First-principles data

Calculations on KTaO3 (Pm-3m, cubic) with HSE06@PBE yield a calculated band-gap energy of 3.95 eV. When it is measured, the band gap is 3.5 eV (perovskite, approximate).

With DFT (PBEsol), we obtain for Mn2As (P4/nmm, tetragonal) (ε_[110] = -1.2%, uniaxial) a mean ε_trans of 0.246 %.

With r²SCAN+D4, we obtain for GaBNAs (P-6m2, hexagonal) (ε_[11-20] = +2%, uniaxial) a strain energy Es of 6.848 meV per atom and a stress along the uniaxial loading direction (positive for tension) of 6.787 GPa.

Calculations on In2YAlN4 (P3m1) (+1.5% biaxial strain in the (0001) plane) with DFT (PBE) yield an out-of-plane strain ε⊥ for the (0001) orientation of -1.295 %.

Calculations on In6P5As (P3m1, trigonal) with DFT (r2SCAN) yield a calculated smallest direct gap of 0.804 eV.

With DFT (PBE), we obtain for Y4S5O (Cm, monoclinic) a calculated band-gap energy of 1.91 eV.

Calculations on rock-salt ZrN (Fm-3m, cubic) with revTPSS (remark: without LO-TO splitting) yield a maximum zone-center phonon frequency (no LO-TO splitting) of 502 cm^-1.

Calculations on YbGePCl (R3m, rhombohedral) with r²SCAN+rVV10 (remark: 4f levels left out) yield a calculated smallest direct gap of 1.603 eV.

With DFT (PBEsol), we obtain for CuAu-I Al0.5In0.5As a calculated smallest direct gap of 0.637 eV.

With DFT (r2SCAN), we obtain for rock-salt AgCl (Fm-3m) (at 1 GPa) a direction-averaged hole mass mh (harmonic mean) of 0.694 m_0 and a Tm of 605.2 K. Experimentally, AgCl (face centered cubic, Fm-3m) at ambient pressure has a melting point of 455 °C, or 728 K.

Calculations on rutile GeO2 (P42/mnm) with DFT (r2SCAN) yield a direction-averaged hole mass mh (harmonic mean) of 1.284 m_0.

Calculations on a sheet of Ti2S3Se (on the lattice of Hf2S3Se) with hybrid DFT (HSE06) yield a calculated band-gap energy of 1.37 eV.

Calculations on CoRuAl2 (P4/mmm) with DFT (PBEsol) yield a lowest Γ-point phonon frequency excluding acoustic modes (imaginary reported as negative) of 182.5 cm^-1.

Calculations on Os2B3C (Pmn21, orthorhombic) with DFT (LDA) yield a DOS near EF (about ±0.4 eV) of 0.376 states/eV per atom.

With DFT (PBEsol), we obtain for Si3CGe2 (Cm, monoclinic) a lattice parameter a of 12.11 Å, a lattice parameter b of 3.595 Å, a c of 10.35 Å, a ρ_calc of 3.942 g/cm³, an average nearest-neighbor distance of 2.100 Å and a β (conventional cell) of 115.4 degrees.

Calculations on wurtzite SnC (P63mc, hexagonal) (initially wurtzite) with DFT (r2SCAN) yield a mean atomic volume of 16.1 Å3/atom.

Calculations on SrAg4AsSb (R3m, rhombohedral) (ε_[0001] = -2.4%, uniaxial) with DFT (PBEsol) yield a DOS near EF (about ±0.2 eV) of 0.142 states/eV per atom, a strain energy Es of 2.913 meV per atom and a stress along the uniaxial loading direction (positive for tension) of -1.814 GPa.

With r²SCAN+SOC, we obtain for Ta2MoHg (Fm-3m, cubic) a mean atomic volume of 17.7 Å3/atom.

Calculations on Ba2ZrPbO6 (P4/mmm, tetragonal) ((110) plane strained biaxially by -1%) with DFT (PBE) yield a strain energy Es of 2.850 meV per atom and an average in-plane stress (tensile positive) of -2.823 GPa.

Calculations on an ultrathin sheet of NbS2 (ε_biax = +3% in plane) with DFT (PBEsol) (remark: without LO-TO splitting) yield a maximum zone-center phonon frequency (no LO-TO splitting) of 372 cm^-1.

Calculations on Pb2BiAsO6 (P4/mmm, tetragonal) with DFT (PBEsol) yield a calculated band-gap energy of 0.00 eV.

Calculations on Zn3Se2Te (P-3m1) with PBE+D3(BJ) yield a lowest Γ-point phonon frequency excluding acoustic modes (imaginary reported as negative) of 37.98 cm^-1.

With DFT (PBE), we obtain for Li2MnV3O8 (R3m, rhombohedral) (ε_[0001] = -1%, uniaxial) a largest atomic spin magnetic moment of 4.121 μB, a strain energy Es of 0.608 meV per atom and a stress along the uniaxial loading direction (positive for tension) of -1.587 GPa.

With SevenNet-0 (machine-learned potential), we obtain for CaYPS (P4/mmm, tetragonal) (fixed CaYAsS cell) a GH of 32.73 GPa, a VRH-averaged elastic modulus E of 82.06 GPa, an elastic stiffness coefficient c11 of 96.91 GPa, an elastic stiffness coefficient c12 of 39.59 GPa, an elastic stiffness coefficient c13 of 29.48 GPa and an elastic stiffness coefficient c33 of 108.7 GPa.

With DFT (PBEsol), we obtain for PtPdGeSi (Pm) (+1% biaxial strain in the (010) plane) a DOS near EF (about ±0.2 eV) of 0.257 states/eV per atom, a strain energy Es of 1.945 meV per atom and an average in-plane stress (tensile positive) of 1.659 GPa.

Calculations on ordered InP0.125As0.875 (I-42m, tetragonal) with DFT (PBEsol) yield a formation enthalpy of -0.20 eV atom⁻¹.

With DFT (PBE), we obtain for CaZrO3 (P3m1, trigonal) ((0001) plane strained biaxially by +2%) a mean atomic volume of 13.1 Å3/atom. Measurements on unstrained CaZrO3 (Pm-3m) find a volume of 12.99 Å³/atom (diffraction).

Calculations on beta-PbO2 (ε_[001] = -3%, uniaxial) with DFT (PBE) yield a mean ε_trans of 1.391 %.

Calculations on δ-HfN ((001) plane strained biaxially by -1%) with PET-OMat-S (machine-learned potential) (remark: without LO-TO splitting) yield a maximum zone-center phonon frequency (no LO-TO splitting) of 501 cm^-1.

With PET-MAD-S 1.6+D3(BJ) (machine-learned potential), we obtain for W3MoS8 (Imm2) a mean atomic volume of 17.9 Å3/atom.

With DFT (PBEsol), we obtain for ordered SnZr0.5Ti0.5O3 (P4/mmm, tetragonal) a formation enthalpy of -2.33 eV atom⁻¹.

With GFN1-xTB (tight binding), we obtain for CoNiSi2 (P4/mmm) (-1.2% biaxial strain in the (100) plane) (remark: without LO-TO splitting) a maximum zone-center phonon frequency (no LO-TO splitting) of 325 cm^-1.